DFT results

- Sc2Ge2Se5, free-standing 2D crystal, isotropic in-plane strain of -1%: LDA electron affinity 4.95 eV
- BaSrTi2O6 (barium strontium titanium oxide) (R3m): MACE-MPA-0 (machine-learned potential) volume 12.9 Å³/atom
- Bi3AlO6 (bismuth aluminum oxide) (Imm2): GGA-PBEsol computed smallest direct gap 1.712 eV
- HfVNbN3 (hafnium vanadium niobium nitride) (Imm2), pressurized to 16 GPa: GGA-PBEsol lattice constant a 3.006 Å, lattice constant b 4.264 Å, lattice constant c 9.143 Å, density 10.32 g/cm³, mean distance to the nearest neighbour 2.088 Å, mean distance from the V site to its 6 nearest neighbours 2.117 Å
- SrCuN (P63/mmc): GGA-PBE volume 15.7 Å³/atom; vs experiment: SrCuN (Pnma): volume 17.92 Å³/atom (diffraction)
- Fe-Ni compound Fe7Ni (P-6m2): MEAM (force field) volume 11.7 Å³/atom
- Ru2Co2NiSi10 (ruthenium cobalt nickel silicide) (Cm), (001) in-plane biaxial strain of +1%: GGA-PBEsol density of states within about 0.4 eV of the Fermi level 0.373 states/eV per atom, energy relative to the unstrained cell 1.688 meV/atom, mean in-plane stress, positive in tension 1.637 GPa
- cubic AlN (F-43m): r²SCAN (remark: without LO-TO splitting) highest zone-center phonon frequency 663 cm-1; vs experiment: AlN (F-43m): highest zone-centre phonon 646 cm⁻¹ (film, infrared spectroscopic ellipsometry)